Li2MgSi2O6 (space group R-3, No. 148), pressure: 6 GPa
functional: HSE06@PBE
calculated bandgap: 8.2 eV

MgF2 (space group Pa-3)
functional: HSE06@PBE
calculated bandgap: 9.7 eV
measured: MgF2 (P42/mnm): optical gap = 11.8 eV (single crystal)

rubidium bismuth copper chloride (Rb2BiCuCl6) (space group Fm-3m, No. 225)
functional: DFT-HSE06
calculated bandgap: 2.0 eV

praseodymium samarium oxide (PrSmO3) (space group P2/m, No. 10)
functional: DFT-PBEsol
calculated bandgap: 0.0 eV

tetragonal titanium dihydride, +0.8% (001) biaxial strain
functional: DFT-PBEsol
calculated bandgap: 0.0 eV
measured: unstrained TiH2 (Fm-3m): band gap = 0 eV (metallic, no gap)

In2GaAlP4 (space group R3m), on the lattice of In2GaAlAs4
functional: SCAN
calculated bandgap: 0.7 eV
measured: unstrained Al0.25Ga0.25In0.5P (alloy, F-43m): band gap = 2.25 eV (disordered alloy, at direct-indirect crossover composition)

In2GeSiO7 (space group Cm, No. 8), +2.4% (001) biaxial strain
functional: DFT-PBE
calculated bandgap: 2.3 eV

niobium tantalum carbide (NbTaC2) (space group P4/mmm, No. 123)
functional: rSCAN
calculated bandgap: 0.0 eV